Simulation summary

With PET-OMat-S+D3(BJ) (machine-learned potential), we obtain for trigonal ordered In₀.₅Al₀.₅P (P3m1, trigonal) (remark: without LO-TO splitting) a maximum zone-center phonon frequency (no LO-TO splitting) of 420 cm^-1.
With r2SCAN meta-GGA, we obtain for SrO (F-43m) (on the lattice of BaO) (remark: without LO-TO splitting) a maximum zone-center phonon frequency (no LO-TO splitting) of 227 cm^-1. In the lab, unstrained SrO (Fm-3m) shows a highest zone-centre phonon of 224.2 cm⁻¹ (TO mode).
Calculations on tetragonal Mg₃GeS₄ (I4̄2m, tetragonal) (in the Mg₃GeSe₄ lattice) with DFT (PBEsol) (remark: without LO-TO splitting) yield a maximum zone-center phonon frequency (no LO-TO splitting) of 264 cm^-1.
Calculations on rhombohedral Y₂RuTe (R3̄m, rhombohedral) with SevenNet-0 (machine-learned potential) (remark: without LO-TO splitting) yield a maximum zone-center phonon frequency (no LO-TO splitting) of 151 cm^-1.
With DFT (PBEsol), we obtain for trigonal InAl₃B₂As₆ (P3m1, trigonal) (remark: without LO-TO splitting) a maximum zone-center phonon frequency (no LO-TO splitting) of 614 cm^-1.
Calculations on tetragonal CaY₂Cu₂Au (I4mm, tetragonal) with MACE-MPA-0 (machine-learned potential) (remark: without LO-TO splitting) yield a maximum zone-center phonon frequency (no LO-TO splitting) of 178 cm^-1.
Calculations on trigonal Ga₂AlBSb₄ (P3m1, trigonal) with HSE06 hybrid DFT (remark: without LO-TO splitting) yield a maximum zone-center phonon frequency (no LO-TO splitting) of 547 cm^-1.
With r²SCAN+D3(BJ), we obtain for tetragonal NaLiCuPS₄ (I4̄, tetragonal) (biaxial ε∥ = +0.8%, (001) plane) (remark: without LO-TO splitting) a maximum zone-center phonon frequency (no LO-TO splitting) of 532 cm^-1.
Calculations on KLuPo2 (P63/mmc) with r2SCAN meta-GGA (remark: without LO-TO splitting) yield a maximum zone-center phonon frequency (no LO-TO splitting) of 146 cm^-1.
With PET-OMat-S (machine-learned potential), we obtain for rhombohedral Ti₃Te₂Se (R32, rhombohedral) (in the Zr₃Te₂Se lattice) (remark: without LO-TO splitting) a maximum zone-center phonon frequency (no LO-TO splitting) of 211 cm^-1.
With HSE06 hybrid DFT, we obtain for MoSiGe (P3212) (remark: without LO-TO splitting) a maximum zone-center phonon frequency (no LO-TO splitting) of 369 cm^-1.
Calculations on trigonal Y₂In₃Ga₃As₈ (P3m1, trigonal) with r2SCAN meta-GGA (remark: without LO-TO splitting) yield a maximum zone-center phonon frequency (no LO-TO splitting) of 270 cm^-1.
With r²SCAN+D3(BJ), we obtain for tetragonal NaLi₂BrI₂ (I4/mmm, tetragonal) (at 4 gigapascals) (remark: without LO-TO splitting) a maximum zone-center phonon frequency (no LO-TO splitting) of 236 cm^-1.
With PET-OMat-S (machine-learned potential), we obtain for trigonal ordered Si₀.₄₃₇₅Ge₀.₅₆₂₅ (P3m1, trigonal) (+0.8% uniaxial strain parallel to [0001]) (remark: without LO-TO splitting) a maximum zone-center phonon frequency (no LO-TO splitting) of 465 cm^-1.
Calculations on rhombohedral Nb₂IrCo₃ (R3̄m, rhombohedral) (in the Zr₂IrCo₃ lattice) with HSE06 hybrid DFT (remark: doubtful: the cells may be in different spin or electronic states, so their differences needn't come from the stated change; without LO-TO splitting) yield a maximum zone-center phonon frequency (no LO-TO splitting) of 372 cm^-1.
With r2SCAN meta-GGA, we obtain for trigonal CdBeSSe (P3m1, trigonal) (remark: without LO-TO splitting) a maximum zone-center phonon frequency (no LO-TO splitting) of 620 cm^-1.